Calculated properties

1. rhombohedral IrCsS2 (space group R-3m): DFT-PBEsol (remark: without LO-TO splitting) highest optical phonon frequency at Γ 337 1/cm
2. monoclinic ordered Si0.5Ge0.125Sn0.375 (space group P2), +2.4% uniaxial strain along [001]: PET-MAD-S 1.6 (machine-learned potential) (remark: without LO-TO splitting) highest optical phonon frequency at Γ 417 1/cm
3. cubic CuSrP (space group F-43m): DFT-PBEsol (remark: without LO-TO splitting) highest optical phonon frequency at Γ 269 1/cm
4. NaSc2BiO6 (space group R3): MACE-MPA-0 (machine-learned potential) (remark: without LO-TO splitting) highest optical phonon frequency at Γ 623 1/cm
5. alpha-AuTi, +1.12% shear strain between [110] and [001]: PET-OMat-S (machine-learned potential) (remark: without LO-TO splitting) highest optical phonon frequency at Γ 276 1/cm
6. monoclinic V6C5 (space group C2/m), on the lattice of Nb6C5: DFT-PBEsol (remark: without LO-TO splitting) highest optical phonon frequency at Γ 726 1/cm
7. trigonal Zn2PtTi3 (space group P-3m1): DFT-PBEsol (remark: without LO-TO splitting) highest optical phonon frequency at Γ 266 1/cm
8. orthorhombic ordered Ge0.3Si0.7 (space group Imm2), -0.5% uniaxial strain along [010]: DFT-PBEsol (remark: without LO-TO splitting) highest optical phonon frequency at Γ 493 1/cm [experiment: Ge0.3Si0.7 (alloy, Fd-3m): highest zone-centre phonon 499 cm⁻¹ (film, Raman)]
9. Cu3Si (space group Pm-3m): DFT-PBEsol (remark: without LO-TO splitting) highest optical phonon frequency at Γ 281 1/cm
10. trigonal CuAcSeO6 (space group P312), on the lattice of AcCuTeO6: SevenNet-l3i5+D3(BJ) (machine-learned potential) (remark: without LO-TO splitting) highest optical phonon frequency at Γ 605 1/cm
11. tetragonal CeC2 (cerium dicarbide) (space group I4/mmm): SevenNet-0 (machine-learned potential) (remark: without LO-TO splitting) highest optical phonon frequency at Γ 1522 1/cm
12. hexagonal Pd3W (space group P63/mmc): DFT-PBEsol (remark: without LO-TO splitting) highest optical phonon frequency at Γ 240 1/cm
13. Cs2AuBr (space group P4/mmm): DFT-PBEsol (remark: without LO-TO splitting) highest optical phonon frequency at Γ 78 1/cm
14. monoclinic GaAl2In3P6 (space group C2/m): DFT-PBEsol (remark: without LO-TO splitting) highest optical phonon frequency at Γ 296 1/cm
15. NiAs-type SnCu (space group P63/mmc), +2.4% biaxial strain in the (10-10) plane: HSE03 (remark: without LO-TO splitting) highest optical phonon frequency at Γ 197 1/cm
16. orthorhombic In2ScLuN4 (space group Cmmm): DFT-PBEsol (remark: without LO-TO splitting) highest optical phonon frequency at Γ 581 1/cm